Simulation summary

Q: What does r²SCAN+rVV10 give for Li2MnSe2 [R-3m, no. 166]?
A: The net moment is 0.0 μB per atom.

Task: estimate the r²SCAN+D4 result for B2H5Cl [P21, no. 4].
Answer: lattice energy 27.1 kJ/mol

Task: estimate the r²SCAN+U result for FeVMoO7 [P-1].
Answer: largest atomic moment 3.98 μB, magnetisation 0.00 T and lead of parallel spins over the best other order -5 meV per magnetic atom

Q: What does r2SCAN give for TiO2 [C2/m, no. 12]?
A: The volume is 12 Å³ per atom.
When TiO2 (P42/mnm) is measured, the volume is 10.40 Å³/atom (diffraction).

Task: estimate the HSE06 result for LuBiSe3 [C2/m, no. 12].
Answer: computed least direct gap 2.19 eV

Task: estimate the r²SCAN+rVV10 result for Na2CaZn3As4 [Cm, no. 8].
Answer: net moment 0.0 μB per atom

Q: What does HSE06 with spin-orbit coupling give for Sr2TaO3N [Cmcm, no. 63]?
A: The excess of the least direct gap over the band gap by HSE06 with spin-orbit coupling is 0.00 eV and the narrowing of HSE06's band gap by spin-orbit coupling is 0.01 eV.

Q: What does r2SCAN give for BaMn2AsP [I4mm, no. 107]?
A: The energy of formation is -1.0 eV per atom.

Task: estimate the PBE0 result for LiFeF4 [Cmmm].
Answer: computed least direct gap 5.60 eV and density 3.47 g/cm³

Q: What does r²SCANh give for LiThNSe [R-3m, no. 166]?
A: The net moment is 0.0 μB per atom.

Task: estimate the r²SCAN+rVV10 result for FeV2Se4 [C2/m, no. 12].
Answer: net moment 0.0 μB per atom

Q: What does r2SCAN give for NbMn6Ir6 [Cmmm]?
A: The largest atomic moment is 3.75 μB, the magnetisation is 0.01 T, the size of the spin polarisation at Fermi level is 13 % and the lead of parallel spins over the best other order is -421 meV per magnetic atom.

Task: estimate the r2SCAN result for L10 FePt.
Answer: bulk modulus 218 GPa
Experiment gives FePt (L1_0 tetragonal, P4/mmm) a bulk modulus of 231 GPa (300 K, high-pressure synchrotron powder XRD).

Task: estimate the r²SCAN+rVV10 result for Be11SiB2C4 [P3m1, no. 156].
Answer: energy of formation -0.2 eV per atom

Q: What does r²SCAN+U give for RbFeOF2 [Cm]?
A: The largest atomic moment is 3.82 μB, the magnetisation is 0.00 T and the lead of parallel spins over the best other order is -253 meV per magnetic atom.

Task: estimate the HSE06 result for TlIr5Se8 [C2/m, no. 12].
Answer: computed band gap 0.8 eV

Q: What does PBEsol give for La2ThC2 [P-3m1, no. 164]?
A: The resistivity at 300 K of a square wire 8 nm wide is 45.5 μΩ cm.

Task: estimate the PBE result for LiRhP [F-43m].
Answer: net moment 0.0 μB per atom

Q: What does r2SCAN give for GdIrIn [P-62m]?
A: The volume is 22 Å³ per atom.

Task: estimate the PBE result for MnCo2 [I4/mmm].
Answer: largest atomic moment 2.76 μB, magnetisation 0.74 T, size of the spin polarisation at Fermi level 25 % and lead of parallel spins over the best other order -29 meV per magnetic atom

Q: What does HSE06 give for RbBi2F7 [P-3m1, no. 164]?
A: The computed band gap is 6.4 eV.

Q: What does r2SCAN give for CsCuO [Cmcm]?
A: The computed least direct gap is 1.36 eV.

Q: What does r2SCAN give for YAlB2O6 [C2/c, no. 15]?
A: The shear modulus is 143.7 GPa and the Young's modulus is 355 GPa.

Q: What does r2SCAN give for KNaRu4As4 [P4/mmm]?
A: The computed band gap is 0.0 eV.